DFT results

Formula  Space group  Case  Functional  Remark  Result  experiment
V3CoAgO8  Cm  -  PBE+U  -  largest spin moment on one atom 2.680 μB  -
orthorhombic CaBr2  -  -  PBE0  -  calculated smallest direct gap 6.740 eV  -
Al8CuRh2Co  Cmmm  -  PW91  doubtful: it includes the strain energy of another functional's geometry  energy of formation -0.48 eV per atom  -
cubic BaZrO3  Pm-3m  -1.2% biaxial strain in the (110) plane  PET-MAD-S 1.6+D3(BJ) (machine-learned potential)  -  energy relative to the unstrained cell 4.304 meV/atom; mean in-plane stress, positive in tension -4.010 GPa  -
zinc-blende Si0.5Ge0.5  -  -  rev-vdW-DF2  without LO-TO splitting  top optical phonon 396 cm⁻¹  Si0.5Ge0.5 (diamond-type random alloy, Fd-3m): highest zone-centre phonon 490 cm⁻¹ (film, 300 K, Raman scattering)
A15 AuNb3  -  uniaxially strained by -2% along [111]  r2SCAN  -  lattice constant a 5.207 Å; density 11.20 g/cm³; mean distance to the nearest neighbour 2.678 Å; shortest distance from Nb to its first shell of neighbours 2.604 Å; longest distance from Nb to its first shell of neighbours 3.252 Å; mean transverse strain 0.809 %  unstrained AuNb3 (A15, Pm-3n): a = 5.21 Å
NbWO4  I-4m2  +2.4% biaxial strain in the (001) plane  r2SCAN  -  strain normal to the (001) plane -0.583 %  -
TaWTe4  P-6m2  -  rVV10  -  density 8.827 g/cm³; mean distance to the nearest neighbour 2.802 Å; lattice constant a 3.666 Å; lattice constant c 14.15 Å; mean distance from the Te site to its 3 nearest neighbours 2.802 Å  -
NaBiHf2O6  Fm-3m  -  r2SCAN  -  lattice constant a 8.143 Å; density 8.424 g/cm³; mean distance to the nearest neighbour 2.205 Å  -
ordered Sn0.5Ge0.5Se  P21/m  Pm ordering, 0% unlike pairs  PET-OMat-S (machine-learned potential)  doubtful: it includes the strain energy of another functional's geometry  energy relative to the Pmc21 order 6.584 meV/atom  -
GePb3C4  R3m  at 15 GPa  MACE-MPA-0 (machine-learned potential)  -  volume 14.5 Å³ per atom  -
ordered Hf0.25Zr0.75O2  P-4m2  -  PBEsol  doubtful  hole mass (harmonic mean over directions) 1.504 m_e  -
Ni5Pd4Fe2Mn  Pmm2  under biaxial strain of +1% in the (001) plane  LDA  -  density of states within about 0.4 eV of the Fermi level 1.006 states/eV per atom; spin polarisation near the Fermi level -35.99 %; largest spin moment on one atom 3.361 μB  -
CdO  Fm-3m  -  PBE  -  elastic constant C44 46.50 GPa  -
ordered Cd0.5Mg0.5S0.5Se0.5  P3m1  -  PBEsol  -  calculated smallest direct gap 1.625 eV  -
VMnLiF6  P42nm  under biaxial strain of -1.5% in the (110) plane  PET-OMat-S (machine-learned potential)  -  volume 12.0 Å³ per atom  unstrained VMnLiF6 (P42nm): volume 11.72 Å³/atom (293 K, diffraction)